Cd2ZnTe3 (I-4m2), -3% uniaxial strain along [001], other dimensions held | DFT (PBEsol) (remark: without LO-TO splitting) | highest Γ-point phonon frequency: 181 cm^-1
Hf2Ag (I4/mmm), -1.5% (001) biaxial strain | AM05 (remark: doubtful: differences from other cells or methods may come from unequal k-meshes, smearings or other settings; without LO-TO splitting) | highest Γ-point phonon frequency: 161 cm^-1
LuCrO3 (Pnma), at p = 3 GPa | DFT (PBEsol) (remark: not the ground state; without LO-TO splitting) | highest Γ-point phonon frequency: 661 cm^-1
Cu2InScO4 (P2/m) | MACE-MPA-0+D3(BJ) (machine-learned potential) (remark: without LO-TO splitting) | highest Γ-point phonon frequency: 640 cm^-1
HfSn5N8 (F-43m) | PET-OMAD-S (machine-learned potential) (remark: without LO-TO splitting) | highest Γ-point phonon frequency: 780 cm^-1
zinc-blende GaAs (F-43m), +4.5% shear strain between [110] and [001] | DFT (PBEsol) (remark: without LO-TO splitting) | highest Γ-point phonon frequency: 273 cm^-1; vs observed: unstrained GaAs (F-43m): highest zone-centre phonon 268.2 cm⁻¹ (far-infrared ellipsometry)
ordered ZnSe0.5Te0.5 (R3m) | AM05 (remark: without LO-TO splitting) | highest Γ-point phonon frequency: 218 cm^-1
MnZn3 (Pm-3m) | MACE-MPA-0 (machine-learned potential) (remark: not the ground state; without LO-TO splitting) | highest Γ-point phonon frequency: 196 cm^-1
Na2La2Si3O10 (I4/mmm) | SevenNet-l3i5+D3(BJ) (machine-learned potential) (remark: without LO-TO splitting) | highest Γ-point phonon frequency: 1069 cm^-1
ordered Ge0.5Si0.5O2 (Cmmm), +1.5% (001) biaxial strain | DFT (PBEsol) (remark: without LO-TO splitting) | highest Γ-point phonon frequency: 843 cm^-1
LiBaBi (P-62m), under uniaxial strain of +2% in the [0001] direction | PBE+D3 (remark: without LO-TO splitting) | highest Γ-point phonon frequency: 252 cm^-1
AlBNP (P-6m2), with the lattice vectors of AlBNAs | vdW-DF-C09 (remark: without LO-TO splitting) | highest Γ-point phonon frequency: 934 cm^-1
KCaCO3F (P-6m2), -3.6% biaxial strain in the (0001) plane | DFT (PBEsol) (remark: without LO-TO splitting) | highest Γ-point phonon frequency: 1497 cm^-1
PdNi3 (C2/m) | MACE-MPA-0 (machine-learned potential) (remark: without LO-TO splitting) | highest Γ-point phonon frequency: 245 cm^-1
cubic CdF2, with the lattice vectors of CaF2 | revPBE (remark: without LO-TO splitting) | highest Γ-point phonon frequency: 261 cm^-1; vs observed: unstrained CdF2 (Fm-3m): highest zone-centre phonon 315 cm⁻¹ (300 K, Raman scattering)
NbGe (F-43m) | CHGNet 0.3.0 (machine-learned potential) (remark: without LO-TO splitting) | highest Γ-point phonon frequency: 211 cm^-1